r2SCAN, harmonic predicts that Ag2CdO4 (I41/amd) has a maximum phonon frequency (r2SCAN) of 634 cm-1, a lowest cell-doubling phonon frequency (r2SCAN, negative if imaginary) of 21 cm-1, an upper edge divided by lower edge of the lowest-frequency gap in the r2SCAN phonon spectrum (set to 1 without a gap) of 1.15, a 1D u_rms(Ag) at 0 K (r2SCAN) of 0.0373 Å, a r2SCAN Ag-projected mean phonon frequency ⟨ω⟩ of 194 cm-1 and a mean force constant of Ag (r2SCAN) of 386 N/m.
DFT-r2SCAN predicts that aragonite CaCO3 (Pnma) has a cell volume per atom of 11.2 Å³ per atom. As measured, it has a volume of 11.35 Å³/atom (diffraction).
r2SCAN+rVV10 gives the (0001) surface of Bi3GeSe6 (R3) a specific surface energy of 0.23 J/m^2.
DFT-r2SCAN gives CaCu2Si2 (103) (I4/mmm) a specific surface energy of 1.20 J/m^2.
DFT-r2SCAN predicts that Pt2Sn3 (P63/mmc) has a ΔEf of -0.51 eV atom⁻¹.
DFT-HSE06 predicts that Ca4Nb2O9 (P-3c1) has a theoretical direct gap Eg^dir of 5.61 eV.
TASK predicts that AgAlGeO4 (R3c) has a theoretical energy difference ΔEg between the smallest direct and fundamental band gaps in TASK of 0.00 eV.
r2SCAN+rVV10 gives TlDyCl4 (C2/c) (remark: with a line 70% as strong at 283 cm⁻¹) a Raman shift of the strongest line from 120 to 400 cm⁻¹ of 134 cm-1.
DFT-r2SCAN gives Fe2Ni8Ge (100) (C2/m) a specific surface energy of 2.13 J/m^2.
r2SCAN+rVV10 gives the (102) surface of chalcopyrite LiInSe2 (I-42d) a specific surface energy of 0.59 J/m^2.
AMSET without the carriers' screening of phonons (r2SCAN's bands fitted to HSE06's, with spin-orbit coupling) predicts that Mg4CdSe5 (Cmc21) (temperature: 900, bands: hse06, carriers: electrons, doping: 19) has an AMSET electron drift mobility at T = 900 K of 34 cm² V⁻¹ s⁻¹, a μe (AMSET, 900 K, second-best axis) of 34 cm² V⁻¹ s⁻¹, a fraction of electron scattering due to polar phonons in the pure crystal at 900 K of 96 %, a Fröhlich scattering rate for electrons in the pristine material at 900 K of 212.8 per ps, a μe (n = 10¹⁹ cm⁻³, 900 K, AMSET) of 30 cm² V⁻¹ s⁻¹ and an electrical conductivity σ calculated with AMSET for 10¹⁹ cm⁻³ electron doping at 900 K of 48 S/cm.
phonons alone in PBEsol, at 300 K gives Zr4SiC3 (P63/mmc) an electron mean free path λ (300 K) of 8.3 nm.
BSE on r2SCAN gives SrY2Si3O10 (P-1) a X-ray linear dichroism (XLD) at the oxygen K edge of 1.52 Mb and an energy of the first O K-edge peak below the conduction band minimum (BSE) of 1.2 eV.
r2SCAN, from the optical spectrum gives CoPt2Al4 (R-3m) a Drude plasma frequency of 4.06 eV.
r2SCAN+rVV10 gives PbTe3 (P4/mmm) a cell volume per atom of 33.1 Å³ per atom.
r2SCAN+rVV10 predicts that Sc5SbSe4 (Immm) has a lowest plasma frequency ωp along any direction of 3.98 eV, a plasma frequency maximized over polarization directions of 5.21 eV, an a-axis plasma frequency of 4.51 eV, a plasma frequency for light polarized along b of 5.21 eV, an ωp,c of 3.98 eV and a √⟨v_F²⟩ of 5.53 10⁵ m/s.